Task: estimate the HSE06 result for Mn2 Nb1 O6 Y1 (#146).
Answer: calculated VBM–CBM gap 3.6 eV

Task: estimate the HSE06 result for V₂O₅ (vanadia) (#135).
Answer: calculated VBM–CBM gap 2.7 eV
In experiments on V2O5 (Pmmn), the optical gap is 2.31 eV (powder, diffuse reflectance).

Task: estimate the r2SCANh result for Sr3TeO6 (P21/c).
Answer: calculated VBM–CBM gap 5.1 eV

Q: What does r2SCAN give for Hf5 Mg2 O12 (#2)?
A: The calculated VBM–CBM gap is 5.2 eV.